PBE gives phosphorus at the oxygen position (PO) in tetragonal ZrO₂ in P4₂/nmc, No. 137 (1 in 16) (remark: doubtful) a calculated widest gap near the Fermi level of 0.987 eV and a calculated gap between filled and empty levels of 0.373 eV. As measured, undoped ZrO2 (tetragonal, P42/nmc) has a band gap of 5.8 eV. HSE06 predicts that phosphorus at the oxygen position (PO) in B1 MgO (1 in 16) has a calculated widest gap near the Fermi level of 3.987 eV, a calculated gap between filled and empty levels of 0.000 eV, a net spin moment of the cell of 1 μB and a largest spin moment on one atom of 0.327 μB. Experiment gives undoped MgO (NaCl type, Fm-3m) a band gap of 8.0 eV. r2SCAN predicts that an atomically thin sheet of Sb₂Te₃ has a calculated widest gap near the Fermi level of 0.889 eV and a calculated gap between filled and empty levels of 0.889 eV. HSE06 gives Al2GaN3 in P3m1 a calculated widest gap near the Fermi level of 4.489 eV and a calculated gap between filled and empty levels of 4.489 eV. Experiment gives Al2GaN3 (alloy, P63mc) a band gap of 4.87 eV (film, optical transmittance and reflectance). WC predicts that beta-GaS has a calculated widest gap near the Fermi level of 1.481 eV and a calculated gap between filled and empty levels of 1.481 eV. Experimentally, it has a band gap of 2.53 eV. r2SCAN gives strontium at the barium position (SrBa) in tetragonal ordered BaZr₀.₅Ti₀.₅O₃ in P4mm, No. 99 (1 in 6) a calculated widest gap near the Fermi level of 2.883 eV and a calculated gap between filled and empty levels of 2.883 eV. Experiment gives undoped BaZr0.5Ti0.5O3 (alloy, Pm-3m) a band gap of 3.3 eV (diffuse reflectance). RPBE predicts that antimony at the cadmium position (SbCd) in rhombohedral Pb₃CdTe₄ in R3̄m, No. 166 (1 in 4) has a calculated widest gap near the Fermi level of 0.404 eV and a calculated gap between filled and empty levels of 0.000 eV. r2SCAN predicts that monoclinic GeSi₂O₆ in C2, No. 5 has a calculated widest gap near the Fermi level of 5.511 eV and a calculated gap between filled and empty levels of 5.511 eV. PBE+D3(BJ) predicts that bismuth at the calcium position (BiCa) in cotunnite-type CaH₂ in Pnma, No. 62 (1 in 8) has a calculated widest gap near the Fermi level of 1.444 eV and a calculated gap between filled and empty levels of 0.000 eV. HSE06 predicts that Bi2GeO5 in Cmc21 has a calculated widest gap near the Fermi level of 3.763 eV and a calculated gap between filled and empty levels of 3.763 eV. Measurements on Bi2GeO5 (orthorhombic, Cmc21) find an optical gap of 3.35 eV (powder, nanostructure, from absorption edge near 370 nm, nanosheet microflowers, UV-vis diffuse reflectance). PBEsol+D3(BJ) predicts that hexagonal KSnAs in P6₃mc, No. 186 has a calculated widest gap near the Fermi level of 0.336 eV and a calculated gap between filled and empty levels of 0.336 eV. In the lab, it shows a band gap of 0.65 eV (powder, diffuse reflectance). PBEsol gives yttrium at the strontium position (YSr) in tetragonal ordered SrHf₀.₅Zr₀.₅O₃ in I4/m, No. 87 (1 in 6) a calculated widest gap near the Fermi level of 4.049 eV and a calculated gap between filled and empty levels of 0.000 eV. HSE06@PBE gives orthorhombic ordered Al₀.₅Ga₀.₅P₀.₅As₀.₅ in Pmm2, No. 25 a calculated widest gap near the Fermi level of 1.876 eV and a calculated gap between filled and empty levels of 1.876 eV. HSE06 gives Au substituting for Pt in Cs2PtC2 in P-3m1 (1 in 6) a calculated widest gap near the Fermi level of 1.620 eV, a calculated gap between filled and empty levels of 0.000 eV and a largest spin moment on one atom of 0.039 μB. HSE06 gives trigonal ordered Mg₀.₅Zn₀.₅S₀.₅Se₀.₅ in P3m1, No. 156 a calculated widest gap near the Fermi level of 2.958 eV and a calculated gap between filled and empty levels of 2.958 eV. HSE06 gives In2AlN3 in P3m1 a calculated widest gap near the Fermi level of 1.365 eV and a calculated gap between filled and empty levels of 1.365 eV.